| compound | space group | system | functional | remark | result | expt. |
|---|---|---|---|---|---|---|
| La6Th2O8Te5 | I4/mmm | - | r2SCAN meta-GGA | - | calculated least direct gap 1.11 eV | - |
| sphalerite zinc telluride | - | - | HSE06 hybrid DFT | - | calculated band gap 2.30 eV | band gap 2.25 eV (cubic, 300 K) |
| LiTa3Os4 | P4/mmm | (112) surface | r2SCAN meta-GGA | - | work function 4.79 eV | - |
| PbLu5Y6O18 | Pm | - | r2SCAN meta-GGA | - | bulk modulus 144 GPa | - |
| Pb3HfO8 | P-421m | - | r2SCAN meta-GGA | - | formation energy -1.65 eV/atom | - |
| SrNbO3 | Cmcm | - | r2SCAN meta-GGA | - | shear modulus 87 GPa; Young's modulus 224 GPa | - |
| CrB-type vanadium monoboride | - | - | r2SCAN meta-GGA | - | net magnetic moment 0.00 μB/atom | - |
| W2Re3O2N8H5 | Cm | - | r²SCAN+rVV10 | - | density 9.77 g/cm³; cohesive energy 5.47 eV/atom | - |
| Zr9Sn4N6 | R-3m | (0001) surface | r2SCAN meta-GGA | on (0001), next to Sn | barrier to splitting gaseous H2O in r2SCAN 0.75 eV; barrier to splitting adsorbed H2O in r2SCAN 0.86 eV; transition-state energy for splitting H2O in r2SCAN 0.75 eV; energy of H2O's fragments side by side in r2SCAN 0.09 eV | - |
| Mg2Cu3Ge | P63/mmc | (11-22)-oriented surface | r2SCAN meta-GGA | - | work function 4.21 eV | - |
| Ag2ZrO3 | C2/m | - | the study of doping limits (r²SCAN, against HSE06's band edges) | - | n-type doping limit below the conduction-band bottom 1.57 eV | - |
| Tl3InO6 | Ibca | - | the study of doping limits (r²SCAN, against HSE06's band edges) | - | n-type doping limit below the conduction-band bottom -2.43 eV; p-type doping limit above the valence-band top 1.02 eV | - |
| MgZn3Ga2Sb2N8 | P1 | - | r²SCAN+rVV10 | - | volume 12.5 Å³/atom | - |
| TmZrGa4 | Imm2 | - | r2SCAN meta-GGA | 4f levels left out | calculated band gap 0.00 eV | - |
| CaCdTe2O8 | P2/c | - | r2SCAN meta-GGA | - | formation energy -1.57 eV/atom | - |
| Zr2Ru3In2 | I4/mmm | - | r2SCAN meta-GGA | - | net magnetic moment 0.00 μB/atom | - |
| Be18Zr19Te18 | Pmm2 | - | r²SCAN+rVV10 | - | shear modulus 29 GPa; Young's modulus 73 GPa | - |
| Ca4Ga | Pbcm | - | r2SCAN meta-GGA | - | volume 36.2 Å³/atom | - |
| Eu3GaO | I4/mcm | - | r2SCAN meta-GGA | - | formation energy -1.47 eV/atom | - |
| Cs2TlBiO3 | P213 | (110)-oriented surface | r2SCAN meta-GGA | - | surface energy 0.23 J/m2 | - |
| Sr4AcAsSe4 | P21/m | - | HSE06 hybrid DFT | - | calculated least direct gap 1.49 eV; calculated band gap with spin-orbit coupling 1.44 eV | - |
| K4Li4Mo3Se7 | Fm-3m | - | r2SCAN meta-GGA | - | volume 23.8 Å³/atom | - |
| zinc tantalate (ZnTa2O6) | P321 | - | r²SCANh | - | volume 11.4 Å³/atom | ZnTa2O6 (Pbcn): volume 11.32 Å³/atom (diffraction) |
| CsScO2 | C2/c | - | r²SCAN+rVV10 | - | volume 23.6 Å³/atom | - |